DFT results

Crystal; Symmetry; Theory; Bulk modulus B [GPa]; lab value
Al3InAsSb3; R3m; PET-OMAD-S+D3(BJ) (machine-learned potential); 57; -
ordered Hg0.5Zn0.5Se0.5Te0.5; P3m1; DFT-PBE; 42; -
ordered In0.25Al0.25Ga0.5As0.25P0.25Sb0.5; Cm; DFT-PBEsol; 60; -
ordered K0.75Rb0.25NaTe; P-43m; SevenNet-0+D3(BJ) (machine-learned potential); 15; -
Cs4BrCl3; Im-3m; PET-OMat-S (machine-learned potential); 14; -
Al2InAsSb2; Cm; PET-OMat-S+D3(BJ) (machine-learned potential); 54; -
Na6SbPS8; P-4; MACE-MPA-0 (machine-learned potential); 22; -
ordered In0.4Ga0.6P; Imm2; PET-OMAD-S (machine-learned potential); 72; -
ordered CsPbBr1.5Cl1.5; Fmmm; PET-OMAD-S+D3(BJ) (machine-learned potential); 24; -
ordered KAl0.5In0.5Te2; I-42m; DFT-PBEsol; 20; -
Ni2CuAg3; Amm2; EAM (force field); 115; -
LaGeSi; I-4m2; DFT-PBE; 68; -
Na3SbSe2S2; Fmm2; DFT-PBE; 17; -
SnSiGe2; P-4m2; DFT (r2SCAN); 67; -
BiSb3Se2Te4; Pm; MACE-MPA-0+D3(BJ) (machine-learned potential); 34; -
ordered Sn0.25Si1.25Ge0.5C; P3m1; PET-OMAD-S (machine-learned potential); 130; -
ordered In0.8Al0.2As0.2P0.6Sb0.2; P1; PET-OMAD-S (machine-learned potential); 59; -
ordered Hf0.25Zr0.75SiSe0.5S0.5; I4mm; DFT-PBEsol; 123; -
Sn6NiCo2Fe3; Cmmm; MACE-MPA-0 (machine-learned potential); 116; -
BiSbTe; P3m1; PET-MAD-S 1.6 (machine-learned potential); 22; -
rock salt NaF; -; PW91; 48; bulk modulus = 48.3 GPa (298 K, ultrasonic pulse superposition)
Sn3PbSeS3; P4/mmm; DFT (LDA); 65; -
TiSiO4; P2; MACE-MPA-0 (machine-learned potential); 20; -
NiPtGeSi; Pmc21; MACE-MPA-0 (machine-learned potential); 151; -